{"formula": "Mn3Co5Pd2", "sg": "P3m1, trigonal", "xc": "PBEsol", "a-axis length [Å]": 2.533, "lattice parameter c [Å]": 20.13, "theoretical density [g/cm^3]": 9.981, "mean NN distance [Å]": 2.431}
{"formula": "Nb2MoWPt2Al10", "sg": "Fmm2, orthorhombic", "case": "under 10 GPa", "xc": "r2SCAN", "a-axis length [Å]": 7.285, "b lattice parameter [Å]": 7.431, "lattice parameter c [Å]": 17.08, "theoretical density [g/cm^3]": 8.086, "mean NN distance [Å]": 2.607, "minimum first-shell distance around W [Å]": 2.613}
{"formula": "ZrCu2Sn", "sg": "P63/mmc", "case": "-2.4% biaxial strain in the (0001) plane", "xc": "r2SCAN", "a-axis length [Å]": 4.193, "lattice parameter c [Å]": 8.627, "theoretical density [g/cm^3]": 8.520, "mean NN distance [Å]": 2.583, "minimum first-shell distance around Cu [Å]": 2.510, "distance from Cu to its farthest first-shell neighbor [Å]": 3.059}
{"formula": "BaYb2NiO5", "sg": "Immm", "case": "+1.5% uniaxial strain along [001]", "xc": "HSE06", "a-axis length [Å]": 3.709, "b lattice parameter [Å]": 5.644, "lattice parameter c [Å]": 11.30, "theoretical density [g/cm^3]": 8.738, "mean NN distance [Å]": 2.187, "minimum first-shell distance around Ni [Å]": 1.854, "measured": "BaYb2NiO5 (Immm): a = 3.745, b = 5.707, c = 11.04 Å (diffraction, on the paper's own axes)"}
{"formula": "Hg2Cd4S3Se3", "sg": "P3m1, trigonal", "case": "under 1 GPa", "xc": "HSE06", "a-axis length [Å]": 4.240, "lattice parameter c [Å]": 20.77, "theoretical density [g/cm^3]": 6.080, "mean NN distance [Å]": 2.573, "minimum first-shell distance around Se [Å]": 2.621, "distance from Se to its farthest first-shell neighbor [Å]": 2.659}
{"formula": "pyrite-type SnO2", "sg": "Pa-3", "xc": "HSE06", "a-axis length [Å]": 5.092, "theoretical density [g/cm^3]": 7.581, "mean NN distance [Å]": 2.080, "minimum first-shell distance around O [Å]": 2.080, "distance from O to its farthest first-shell neighbor [Å]": 2.080, "measured": "SnO2 (tetragonal, P42/mnm): density 7 g/cm³"}
{"formula": "AgSe2O5", "sg": "C2/c", "xc": "r2SCAN+D3(BJ)", "a-axis length [Å]": 12.32, "b lattice parameter [Å]": 5.589, "lattice parameter c [Å]": 7.428, "theoretical density [g/cm^3]": 4.791, "mean NN distance [Å]": 1.754, "lattice angle β of the conventional cell [°]": 110.4}
{"formula": "Hf3VTe8", "sg": "R-3m, rhombohedral", "xc": "rev-vdW-DF2", "a-axis length [Å]": 7.656, "lattice parameter c [Å]": 20.85, "theoretical density [g/cm^3]": 7.564, "mean NN distance [Å]": 2.806}